InTe, freestanding sheet, on the lattice of InSe; HSE06; valence band maximum below the vacuum level 5.40 eV
CdMgSn2O6 [R3]; PBE; electron effective mass 0.22 mₑ
gamma-MgH2 [Pbcn]; PBE; electron effective mass 0.52 mₑ
SiGe3O8 [C2], +2% uniaxial strain along [010]; r2SCAN; d_max from O to its first coordination shell 1.750 Å; average transverse strain -0.353 %
GeBiSbTe4, sheet, +1% biaxial strain in its plane; WC (remark: doubtful: the gap is so narrow that the bands may be inverted); electron effective mass 0.09 mₑ
D022 TaAl3; PET-MAD-S 1.6 (machine-learned potential); average volume per atom 15.6 Å^3/atom [expt.: volume = 15.75 Å³/atom (293 K, diffraction)]
c-BN, +3% uniaxial strain along [111], other dimensions held; GW (G0W0@LDA); calculated E_gap 6.20 eV [expt.: unstrained BN (zincblende, F-43m): band gap = 6.36 eV (298 K)]
NbHfSTe3 [P3m1]; r2SCAN+rVV10; average volume per atom 26.9 Å^3/atom
Cu2SiP2Cl2 [Fmm2]; LDA (remark: doubtful: it includes the strain energy of another functional's geometry); ΔEf -0.26 eV atom⁻¹
ScInSi2O7 [C2/m]; AM05; electron effective mass 0.50 mₑ
SnSi2O6 [C2], -1.5% uniaxial strain along [100]; rigid-ion Morse (force field) (remark: doubtful: it relaxed to a cell whose proportions differ from the given one's by over 8%); elastic strain energy 0.458 meV/atom; uniaxial tensile stress (negative in compression) -0.601 GPa
Sn4S5SeTe2 [Cm]; PET-OMAD-S (machine-learned potential); ΔEf -0.32 eV atom⁻¹
RuCuAl12 [Amm2]; PBEsol; d_max from Ru to its first coordination shell 2.642 Å
SnSSe, freestanding sheet; LDA (VWN); hole eff. mass (directional harmonic avg.) 0.337 mₑ
Ge2SbGaTe5 [P3m1], P3m1 order with 30% unlike pairs; rVV10; ΔEf -0.12 eV atom⁻¹
SbFeO2F2 [C2/c], -1% biaxial strain in the (100) plane; PBEsol; net magnetic moment μ 0.00 μ_B/atom
MoC [P3m1], +3% biaxial strain in the (0001) plane, other dimensions held; LDA; calculated E_gap 0.00 eV [expt.: unstrained MoC (NaCl type, Fm-3m): band gap = 0 eV (a metal, no gap)]
CdI2-type SnSe2, +1.5% biaxial strain in the (0001) plane; rev-vdW-DF2; average volume per atom 27.1 Å^3/atom [expt.: unstrained SnSe2 (P-3m1): volume = 25.73 Å³/atom (diffraction)]
GaAl3As3Sb [R3m]; LDA (remark: doubtful: the gap is so narrow that the bands may be inverted); hole eff. mass (directional harmonic avg.) 0.203 mₑ
SnSi4 [R3m], +1.5% biaxial strain in the (0001) plane; PBEsol; elastic strain energy 5.083 meV/atom; average in-plane stress (tensile positive) 2.404 GPa
Gd2EuO3 [Imm2], +3% uniaxial strain along [100]; MACE-MPA-0 (machine-learned potential); elastic strain energy 4.343 meV/atom; uniaxial tensile stress (negative in compression) 2.332 GPa
MgInAlO4 [Imma], -2.25% biaxial strain in the (001) plane; r2SCAN; calculated lowest direct bandgap 3.599 eV
InS, freestanding sheet; WC; calculated E_gap 1.94 eV
monoclinic HfO2, +1.5% uniaxial strain along [100]; PBE; calculated E_gap 3.93 eV [expt.: unstrained HfO2 (monoclinic, P21/c): band gap = 5.7 eV]
GeSi3O8 [Cmmm], +3% biaxial strain in the (001) plane; PBE; hole eff. mass (directional harmonic avg.) 1.430 mₑ
CoSb3 [Im-3]; PBE; calculated E_gap 0.33 eV [expt.: band gap = 0.03 eV (skutterudite, ultraviolet photoemission spectroscopy)]
3R-MoSe2 [R3m], -0.75% biaxial strain in the (0001) plane; LDA (VWN); hole eff. mass (directional harmonic avg.) 0.938 mₑ [expt.: MoSe2 (phase not stated): hole mass = 0.67 m_e (monolayer, spin-resolved, lighter of two spin-split valence bands)]
WZrSb2Cl2 [P-6m2]; LDA (VWN); electronic DOS in a window of about ±0.2 eV centered on the Fermi energy 0.477 states/eV per atom
B4 MgO, -2.4% uniaxial strain along [1-100]; PBE; wavenumber of the lowest-lying optical phonon at the Brillouin zone centre (negative if imaginary) 174.8 cm-1
Sr2ZrSnO6 [I4/m]; r2SCAN; ρ 5.855 g cm⁻³; mean nearest-neighbor separation 2.174 Å; a 5.743 Å; c 8.277 Å; mean distance between the zirconium site and the 6 closest atoms 2.084 Å
BaSrRu2O6 [Imm2]; MACE-MPA-0 (machine-learned potential); average volume per atom 13.0 Å^3/atom
HfNbCN [P4/mmm]; PBE; average volume per atom 11.5 Å^3/atom